Calculated properties

| Compound | Space group | Theory | Remark | Volume [Å³/atom] | lab value |
|---|---|---|---|---|---|
| hexagonal TiNb4AlC2 | No. 187 | PET-OMAD-S (machine-learned potential) | - | 14.5 | - |
| monoclinic Ga2Al2NAs2P | No. 8 | PBE | - | 19.1 | - |
| HfN | Immm | PET-MAD-S 1.6 (machine-learned potential) | - | 11.6 | HfN (Fm-3m): volume = 11.53 Å³/atom (diffraction) |
| rhombohedral ordered Sn0.25Ge0.75 | No. 160 | PET-OMAD-S (machine-learned potential) | - | 25.7 | - |
| cubic CrFe | No. 221 | PBE | - | 11.3 | - |
| orthorhombic PdAuSn8 | No. 21 | PBEsol | - | 24.2 | - |
| tetragonal GeF2 | No. 92 | r2SCAN+rVV10 | - | 15.6 | GeF2 (P212121): volume = 16.73 Å³/atom (diffraction) |
| triclinic SnSi2Ge3 | No. 1 | PBEsol | - | 23.6 | - |
| monoclinic Si5C3SnGe | No. 8 | PET-OMat-S (machine-learned potential) | - | 15.1 | - |
| Ga2AlSb3 | P3m1 | SevenNet-0+D3(BJ) (machine-learned potential) | - | 29.0 | - |
| ZnCdIn4Se8 | C2 | PBEsol | - | 27.4 | - |
| In3GaAs2P2 | Amm2 | PBEsol | - | 25.3 | - |
| cubic ordered Si0.125Ge0.875 | No. 215 | PBEsol | - | 22.6 | - |
| orthorhombic ScNbSi4 | No. 38 | PBE | - | 15.8 | - |
| trigonal ordered Mg0.5Cd0.5S0.5Se0.5 | No. 156 | MACE-MPA-0+D3(BJ) (machine-learned potential) | - | 25.6 | - |
| orthorhombic SnPb5Cd2Se2Te6 | No. 69 | MACE-MPA-0 (machine-learned potential) | - | 32.2 | - |
| rhombohedral ordered ZnS0.8Se0.2 | No. 160 | Stillinger-Weber (force field) | - | 20.4 | - |
| tetragonal MgO | No. 136 | LDA | - | 12.0 | MgO (Fm-3m): volume = 9.34 Å³/atom (diffraction) |
| orthorhombic InGa2As3 | No. 36 | PBEsol | - | 24.4 | - |
| MoO3-II | No. 11 | vdW-DF-cx | - | 12.7 | MoO3 (Pnma): volume = 12.69 Å³/atom (diffraction) |
| cubic Ag | No. 225 | r2SCAN+rVV10 | - | 17.0 | volume = 17.06 Å³/atom (diffraction) |
| C14 Laves phase KAu2 | P63/mmc | PBE | - | 23.6 | volume = 22.34 Å³/atom (diffraction) |
| tetragonal FeSe | No. 129 | rev-vdW-DF2 | doubtful | 18.1 | volume = 19.68 Å³/atom (293 K, diffraction) |
| triclinic ordered Ge0.5Sn0.25Si0.25O2 | No. 1 | SevenNet-l3i5 (machine-learned potential) | - | 18.9 | - |